Computed values

Q: What does AM05 give for Al3 F14 Na5 (P4/mnc)?
A: The average volume per atom is 12.1 A^3/atom.
As measured, it has a volume of 11.63 Å³/atom (diffraction).

Q: What does SCAN give for chalcopyrite CuInTe2?
A: The sound velocity, longitudinal is 3.61 km s⁻¹, the transverse elastic wave velocity is 1.92 km s⁻¹ and the T_D is 204 K.
When CuInTe2 (I-42d) is measured, the longitudinal speed of sound is 3.52 km/s (at room temperature, by ultrasonic pulse-echo, on a polycrystal), the transverse speed of sound is 1.853 km/s (polycrystal, 295 K, ultrasonic pulse-echo) and the Debye temperature is 195 K (chalcopyrite, calorimetric, 0 K value, low-temperature specific heat).

Task: estimate the r2SCAN+D4 result for hexagonal close-packed Tm (remark: 4f moments left out).
Answer: magnetization M 0.59 Bohr magnetons per atom
Measurements on it find a saturation moment per atom of 7.14 μB (extrapolated to 0 K).

Task: estimate the r2SCAN+D4 result for corundum-type Mg4Ta2O9 (P-3c1).
Answer: top Γ-point phonon frequency ν_max with the long-range dipole-dipole (LO-TO) correction 822 cm⁻¹